{"formula": "Sr3(BO3)2", "sg": "R-3c", "xc": "an estimate of Eu²⁺'s light (r²SCAN+U ΔSCF and a learned potential's force constants, scaled to measurement)", "estimated Eu²⁺ 5d–4f emission energy [eV]": 2.16}
{"formula": "LaCOB", "sg": "Cm", "xc": "an estimate of Eu²⁺'s light (r²SCAN+U ΔSCF and a learned potential's force constants, scaled to measurement)", "estimated Eu²⁺ 5d–4f emission energy [eV]": 1.70}